Q: What does PBE give for niobium oxide arsenate in P4/nmm?
A: The mean electron effective mass is 0.50 m_e.

Q: What does PBE+D3(BJ) give for WMoSe₃Te in Pmc2₁?
A: The volume is 21.0 Å³/atom.

Task: estimate the PBEsol result for the (11-20) face of Si₃C in P3m1 (film thickness 8.4 Å).
Answer: surface energy 0.73 J/m2

Task: estimate the HSE06 result for an atomically thin sheet of 6H-cadmium iodide in P-3m1 (4 monolayers).
Answer: ionization energy 6.92 eV

As measured, bulk Ge2SSe (alloy, Pnma) has a smallest direct gap of 1.38 eV (polarised absorption and photoreflectance).
Task: estimate the rev-vdW-DF2 result for a sheet of Ge2SSe in Pmc21 (1 layer).
Answer: calculated smallest direct gap 1.444 eV

Q: What does PBE give for the (11-20) surface of HfSiC2 in P3m1 (8.2 Å film)?
A: The ionization energy is 3.37 eV.

Q: What does vdW-DF-cx give for the (11-20) surface of NiPt in P-6m2 (8.2 Å film) (remark: doubtful: it includes the strain energy of another functional's geometry)?
A: The surface energy is 2.58 J/m2.

Task: estimate the r²SCAN result for the (11-20) face of GaAl₄PSb₄ in R3m (film thickness 8.5 Å).
Answer: ionization energy 5.14 eV